We ran DFT (PBEsol) on MgZnSe2 (R3m) (+1% uniaxial strain along [11-20]) and found that its calculated smallest valence-to-conduction band gap at the same k-point is 1.525 eV.
We ran HSE06 hybrid DFT on spinel MnIn2O4 (+0.75% biaxial strain in the (001) plane) and found that its calculated smallest valence-to-conduction band gap at the same k-point is 2.089 eV and its maximum atom-resolved spin moment is 4.163 μB.
When Cd4Se2STe (Pmm2) (-1.5% uniaxial strain along [100]) is calculated with DFT (PBEsol), the calculated smallest valence-to-conduction band gap at the same k-point is 0.224 eV.
When ScAlN2 (P3m1) is calculated with HSE06 hybrid DFT, the calculated smallest valence-to-conduction band gap at the same k-point is 4.612 eV.
When Hg6Sn2Se7Te (Pm) (on the lattice of Pb6Sn2Se7Te) is calculated with r2SCAN meta-GGA (remark: doubtful: the gap is so narrow that the bands may be crossed or inverted), the calculated smallest valence-to-conduction band gap at the same k-point is 0.485 eV.
When AlB5N6 (Amm2) is calculated with DFT-LDA, the calculated smallest valence-to-conduction band gap at the same k-point is 2.867 eV.
We ran rVV10 on GeBi2S2Te2 (R3m) (remark: doubtful: the gap is so narrow that the bands may be crossed or inverted) and found that its calculated smallest valence-to-conduction band gap at the same k-point is 0.167 eV.
We ran HSE06 hybrid DFT on HfSi3O8 (C2) and found that its calculated smallest valence-to-conduction band gap at the same k-point is 6.886 eV.
When Hf3ZrO8 (P1) is calculated with optB88-vdW, the calculated smallest valence-to-conduction band gap at the same k-point is 4.436 eV.
We ran LAK on 51R-silicon carbide and found that its calculated smallest valence-to-conduction band gap at the same k-point is 3.997 eV. Measurements on SiC (3C, F-43m) find a smallest direct gap of 6.0 eV (298 K).
We ran r2SCAN meta-GGA on a 2D slab of GeInSbTe4 and found that its calculated smallest valence-to-conduction band gap at the same k-point is 0.897 eV.
When NaCl-type gallium(III) nitride is calculated with HSE06@PBE, the calculated smallest valence-to-conduction band gap at the same k-point is 3.425 eV. When GaN (wurtzite, P63mc) is measured, the band gap is 3.4 eV (optical).